{"formula": "CoNi2InSb", "sg": "P-6m2", "xc": "GGA-PBEsol", "V/N [A^3/atom]": 15.1}
{"formula": "Cr4Zn2CAs", "sg": "P-3m1", "xc": "r²SCAN", "remark": "doubtful", "V/N [A^3/atom]": 13.5}
{"formula": "orthorhombic LaLuSi2", "sg": "No. 38", "xc": "HSE", "V/N [A^3/atom]": 23.0}
{"formula": "CoSi2", "sg": "C2/m", "xc": "GFN1-xTB (tight binding)", "V/N [A^3/atom]": 13.9, "experiment": "CoSi2 (Fm-3m): volume = 12.87 Å³/atom (diffraction)"}
{"formula": "hexagonal Ga4SbP3", "sg": "No. 186", "xc": "GFN1-xTB (tight binding)", "V/N [A^3/atom]": 23.9}
{"formula": "LiNbFeSn", "sg": "F-43m", "case": "+1% biaxial strain in the (001) plane", "xc": "GGA-PBEsol", "V/N [A^3/atom]": 14.3}
{"formula": "Co2Se3", "sg": "P21/m", "xc": "MACE-MPA-0 (machine-learned potential)", "V/N [A^3/atom]": 17.6}
{"formula": "monoclinic C16H8Br8GaS4Se8", "sg": "No. 15", "case": "uniaxially strained by -1% along [001]", "xc": "rVV10", "V/N [A^3/atom]": 18.5, "experiment": "unstrained C16H8Br8GaS4Se8 (C2/c): volume = 19.03 Å³/atom (293 K, diffraction)"}
{"formula": "tetragonal RhCuPt3", "sg": "No. 107", "xc": "BEEF-vdW", "V/N [A^3/atom]": 15.1}
{"formula": "CuZr", "sg": "Cm", "case": "-3% uniaxial strain along [001]", "xc": "MEAM (force field)", "V/N [A^3/atom]": 17.1}
{"formula": "In2Al5GaTe4S4", "sg": "Cm", "case": "+3.6% biaxial strain in the (100) plane", "xc": "HSE06+D3", "V/N [A^3/atom]": 28.5}
{"formula": "2H-NbSe2", "sg": "P63/mmc", "xc": "HSE06+D3(BJ)", "V/N [A^3/atom]": 20.6, "experiment": "volume = 21.44 Å³/atom (diffraction)"}
{"formula": "orthorhombic Al2SSe2", "sg": "No. 71", "xc": "r²SCAN", "V/N [A^3/atom]": 19.9}
{"formula": "hexagonal CaHgGe", "sg": "No. 186", "xc": "LDA", "V/N [A^3/atom]": 21.8}
{"formula": "rhombohedral CoPt", "sg": "No. 166", "case": "under an applied pressure of 10 GPa", "xc": "r²SCAN-L", "V/N [A^3/atom]": 13.0, "experiment": "CoPt (P4/mmm) at ambient pressure: volume = 13.34 Å³/atom (diffraction)"}
{"formula": "orthorhombic Li2ZnGeS2Se2", "sg": "No. 42", "xc": "r²SCAN", "V/N [A^3/atom]": 21.3}
{"formula": "B2 CoGa", "sg": "No. 221", "xc": "r²SCAN+rVV10", "V/N [A^3/atom]": 11.4, "experiment": "volume = 11.98 Å³/atom (diffraction)"}
{"formula": "monoclinic Zn6SSeTe4", "sg": "No. 8", "xc": "Stillinger-Weber (force field)", "V/N [A^3/atom]": 29.1}
{"formula": "trigonal AlB5N6", "sg": "No. 156", "case": "-3.6% equibiaxial strain in (10-10)", "xc": "GFN1-xTB (tight binding)", "V/N [A^3/atom]": 6.4}
{"formula": "rutile HfO2", "xc": "MS2", "V/N [A^3/atom]": 12.3, "experiment": "HfO2 (P21/c): volume = 11.53 Å³/atom (diffraction)"}
{"formula": "tetragonal Pb4Fe3O8Cl", "sg": "No. 123", "case": "under an applied pressure of 3 GPa", "xc": "SevenNet-0 (machine-learned potential)", "V/N [A^3/atom]": 14.9, "experiment": "Pb4Fe3O8Cl (P4mm) at ambient pressure: volume = 14.70 Å³/atom (diffraction)"}
{"formula": "triclinic C8H7BrO2", "sg": "No. 2", "case": "under an applied pressure of 2 GPa", "xc": "PET-OMat-S+D3(BJ) (machine-learned potential)", "V/N [A^3/atom]": 9.3, "experiment": "C8H7BrO2 (P-1) at ambient pressure: volume = 10.70 Å³/atom (173 K, diffraction)"}
{"formula": "orthorhombic Cu2CdSnS2Se2", "sg": "No. 38", "xc": "r²SCAN", "V/N [A^3/atom]": 22.8}
{"formula": "trigonal MgPb3Sn2Se6", "sg": "No. 156", "case": "uniaxially strained by -1% along [11-20]", "xc": "r²SCAN", "V/N [A^3/atom]": 27.1}
{"formula": "C7H3ClN2O2", "sg": "P-1", "case": "at 6 GPa", "xc": "r²SCAN+D3(BJ)-ATM", "V/N [A^3/atom]": 9.7, "experiment": "C7H3ClN2O2 (P-1) at ambient pressure: volume = 12.91 Å³/atom (294 K, diffraction)"}
{"formula": "tetragonal AuAlSiSe4", "sg": "No. 82", "xc": "optB88-vdW", "V/N [A^3/atom]": 24.7}
{"formula": "Hf2TiSi2", "sg": "C2/m", "xc": "HSE", "V/N [A^3/atom]": 17.4}
{"formula": "C4H5NO4Se", "sg": "P-1", "xc": "rVV10", "V/N [A^3/atom]": 10.5}
{"formula": "Sr3SiH2", "sg": "Cmcm", "xc": "r²SCAN+rVV10", "V/N [A^3/atom]": 25.0}
{"formula": "Th2NiSnN2As2", "sg": "P-4m2", "xc": "GGA-PBEsol", "V/N [A^3/atom]": 18.3}
{"formula": "orthorhombic HfSeTe", "sg": "No. 24", "xc": "GGA-PBEsol", "V/N [A^3/atom]": 34.2}
{"formula": "InAl11O17", "sg": "P63/mmc", "case": "+2% biaxial strain in the (10-10) plane", "xc": "GGA-PBEsol", "V/N [A^3/atom]": 11.1}